Computed values

At the HSE level, Mg4TeSe2S (No. 115) shows a calculated direct gap Eg^dir of 3.05 eV, a calculated E_gap with SO coupling of 2.79 eV and a calculated Eg^dir (with SOC) of 2.79 eV. According to GW (G0W0 from r2SCAN), Ca3(PO4)2 (R-3m) has a calculated direct gap Eg^dir of 8.94 eV, a VBM quasiparticle weight Z of 0.81 and a Z(CBM) of 0.86. According to r2SCAN+rVV10, Sr2TbPaS6 (P21/c) (remark: 4f levels left out) has a calculated direct gap Eg^dir of 2.28 eV, a calculated E_gap with SO coupling of 2.04 eV and a calculated Eg^dir (with SOC) of 2.04 eV. According to r²SCAN, RhLa2CaO6 (No. 14) has a calculated direct gap Eg^dir of 0.20 eV. At the HSE level, CmP3O9 (No. 20) shows a calculated direct gap Eg^dir of 7.27 eV and a calculated E_gap with SO coupling of 6.33 eV. At the HSE level, PbCuAsS3 (Pmn21) shows a calculated direct gap Eg^dir of 1.72 eV, a calculated E_gap with SO coupling of 1.25 eV and a calculated Eg^dir (with SOC) of 1.28 eV. When it is measured, the band gap is 1.33 eV (295 K). At the HSE level, CuPSe4 (No. 15) shows a calculated direct gap Eg^dir of 1.35 eV and a calculated E_gap with SO coupling of 1.26 eV. At the GW (G0W0 from r2SCAN) level, CdBiSe2I (No. 12) shows a calculated direct gap Eg^dir of 2.18 eV, a VBM quasiparticle weight Z of 0.76, a Z(CBM) of 0.79, a calculated E_gap with SO coupling of 1.72 eV and a calculated Eg^dir (with SOC) of 1.77 eV. According to HSE, C18H12CuKN2O2 (No. 2) has a calculated direct gap Eg^dir of 2.33 eV and a calculated E_gap with SO coupling of 2.28 eV. At the HSE level, HfSc2MgN4 (No. 10) shows a calculated direct gap Eg^dir of 0.74 eV, a calculated E_gap with SO coupling of 0.72 eV and a calculated Eg^dir (with SOC) of 0.72 eV. According to HSE, C12H11FO4S (P-1) has a calculated direct gap Eg^dir of 4.56 eV and a calculated E_gap with SO coupling of 4.50 eV. At the HSE level, Ba3BiB3O9 (No. 148) shows a calculated direct gap Eg^dir of 4.65 eV, a calculated E_gap with SO coupling of 3.89 eV and a calculated Eg^dir (with SOC) of 3.91 eV. According to HSE, Sn2CaRb2Se4 (No. 12) has a calculated direct gap Eg^dir of 1.26 eV, a calculated E_gap with SO coupling of 1.17 eV and a calculated Eg^dir (with SOC) of 1.24 eV. According to HSE, CaCrP2O8 (No. 147) has a calculated direct gap Eg^dir of 1.98 eV. At the HSE level, AlGa3O6 (No. 2) shows a calculated direct gap Eg^dir of 4.66 eV and a calculated E_gap with SO coupling of 4.63 eV. In experiments on Al0.5Ga1.5O3 (alloy, monoclinic beta, C2/m), the band gap is 5.15 eV (film, XPS energy loss onset). According to HSE, CaHgS2O8 (No. 164) has a calculated direct gap Eg^dir of 4.36 eV, a calculated E_gap with SO coupling of 4.15 eV and a calculated Eg^dir (with SOC) of 4.37 eV. At the HSE level, CaLi4N2 (No. 141) shows a calculated direct gap Eg^dir of 2.43 eV and a calculated E_gap with SO coupling of 2.25 eV. According to HSE, C22H19NOSe (No. 1) has a calculated direct gap Eg^dir of 3.09 eV and a calculated E_gap with SO coupling of 3.04 eV. According to r²SCAN, Rh5ZnS8 (No. 216) has a calculated direct gap Eg^dir of 0.46 eV. According to r2SCAN+rVV10, trimethylamine borane (C3H12BN) (No. 160) has a calculated direct gap Eg^dir of 7.09 eV. According to HSE, Ba4N2IBr (No. 166) has a calculated direct gap Eg^dir of 1.92 eV, a calculated E_gap with SO coupling of 1.91 eV and a calculated Eg^dir (with SOC) of 1.91 eV. According to HSE, TiCoBi2O6 (No. 14) has a calculated direct gap Eg^dir of 3.17 eV and a calculated E_gap with SO coupling of 2.82 eV. According to HSE, C9H6N2S (P-1) has a calculated direct gap Eg^dir of 2.62 eV and a calculated E_gap with SO coupling of 2.60 eV. At the HSE level, PdCoLa2O6 (No. 148) shows a calculated direct gap Eg^dir of 2.39 eV.